Formula; Space group; System; Functional; Remark; Result; experiment
Zr5Hg; P4/mmm; -; r2SCAN; -; density of states N(E) averaged over approximately EF ± 0.2 eV 1.125 states/eV per atom; -
oxygen; No. 136; under 1.5 GPa; r²SCAN+D3(BJ); doubtful: two programs disagree under rVV10; mean atomic volume 14.8 Å³ per atom; -
α-scandium; -; -; PBEsol; -; "elastic modulus C33 105.9 GPa; elastic modulus C44 32.52 GPa; ω_max(Γ) of the simulation cell 235.3 1/cm; Poisson's ratio (Hill) 0.250; speed of sound (longitudinal, polycrystalline) 5.721 km/s; shear sound speed (polycrystalline) 3.302 km/s"; C33 = 105.1 GPa (α, close-packed hexagonal, single crystal, 300 K), C44 = 27.7 GPa (α, hcp, 300 K), Poisson's ratio = 0.279 (polycrystal, 295 K), longitudinal speed of sound = 5.57 km/s, transverse speed of sound = 3.07 km/s (polycrystal, transducer transit time)
Sr2Sc2O5; No. 12; lattice parameters set to Ba2Sc2O5 values; revM06; -; computed min. direct gap 6.279 eV; -
CuC2P3; Cmcm; -; HSE06+D3(BJ); doubtful: it relaxed to a cell whose proportions differ from the given one's by over 8%; computed bandgap energy 0.00 eV; -
Ba2RuInO6; Fm-3m; +1% biaxial strain in the (111) plane; HSE06; not the ground state; magnetization M 0.30 Bohr magnetons per atom; -
RbNiAsF6; No. 143; -; r2SCAN; without LO-TO splitting; top zone-centre optical mode 508 1/cm; -
TiNi2Pb; No. 225; -; HSE06; without LO-TO splitting; top zone-centre optical mode 200 1/cm; -